Calculated properties

When a (001)-oriented β-MoB surface (9.2 Å film) is calculated with PBE, the DOS within ~0.2 eV of EF is 0.640 states/eV per atom.
We ran r2SCAN on a sulfur atom occupying a tellurium lattice site in wurtzite MgTe in P6_3mc, No. 186 (1 in 18) and found that its unit-cell parameter a is 4.540 Å, its c is 7.393 Å, its average bond length at the dopant site (4 nearest neighbors) is 2.516 Å and its per-atom volume change ΔV/V0 is -2.171 %.
We ran PET-MAD-S 1.6 (machine-learned potential) on CaHgF4 in Cmmm, No. 65 and found that its formation energy is -2.87 eV per atom.
We ran PBEsol on a neutral tungsten vacancy defect in α-WSi2 (27-atom cell) and found that its avg. 1NN radial relaxation around the defect (+ outward, − inward) is -0.031 Å and its maximum host-atom displacement is 0.044 Å.
When NbVO5 in P2/m, No. 10 is calculated with MACE-MPA-0 (machine-learned potential) (remark: doubtful: it relaxed to a cell whose proportions differ from the given one's by over 8%), the highest phonon frequency at q = 0 for the cell used in the calculation is 912.2 cm^-1.
We ran r2SCAN on a film, in (110) orientation, of RuRhAl2 (about 10 Å thick, with Ge for the outermost Al) and found that its DOS within ~0.2 eV of EF is 0.417 states/eV per atom.
We ran revPBE on a neutral copper vacancy defect in InCu3O2 in R-3m, No. 166 (24-atom cell, from the pure elements) and found that its formation enthalpy is 0.17 eV.
When a (11-20)-oriented MoN surface in P6_3/mmc, No. 194 (5.6 Å film) is calculated with LDA, the WF is 4.49 eV. When MoN (phase not stated) is measured, the work function is 5.33 eV (capacitor top electrode material).
When a (110)-oriented thortveitite-type Cd2V2O7 surface (5.5 Å film) is calculated with B3LYP, the EA is 4.14 eV.
When Ag substituting for Zn in MgZnSi2O6 in R3 (1 in 4) is calculated with PBEsol, the unit-cell parameter a is 4.770 Å, the c is 13.86 Å, the average bond length at the dopant site (3 nearest neighbors) is 2.119 Å and the per-atom volume change ΔV/V0 is 1.850 %.
We ran MACE-MPA-0 (machine-learned potential) on Y4BiSb3 in Pm-3m, No. 221 and found that its atomic volume is 30.5 Å³/atom.
We ran PBE on PtPdSi2 in Pmc2_1, No. 26 and found that its frequency of the lowest Γ-point optical mode (negative values denote imaginary frequencies) is 46.89 cm^-1.
We ran r2SCAN on a neutral antimony vacancy defect in pyrochlore Cd2Sb2O7 (44-atom cell, from the pure elements) (remark: doubtful: it includes the strain energy of another functional's geometry) and found that its formation enthalpy is 13.80 eV.
When ZrSiO4 in P321, No. 150 is calculated with RPBE, the atomic volume is 21.2 Å³/atom. Experiment gives ZrSiO4 (I41/amd) a volume of 10.90 Å³/atom (diffraction).
When MgInAlO4 in R3m is calculated with PBE, the directional harmonic mean hole mass ⟨1/mh*⟩⁻¹ is 2.563 m0.
When a (010)-oriented β-CsCrCl3 surface (7.1 Å film) is calculated with PBEsol (remark: not the ground state), the total magnetic moment per atom is 0.80 μB/atom.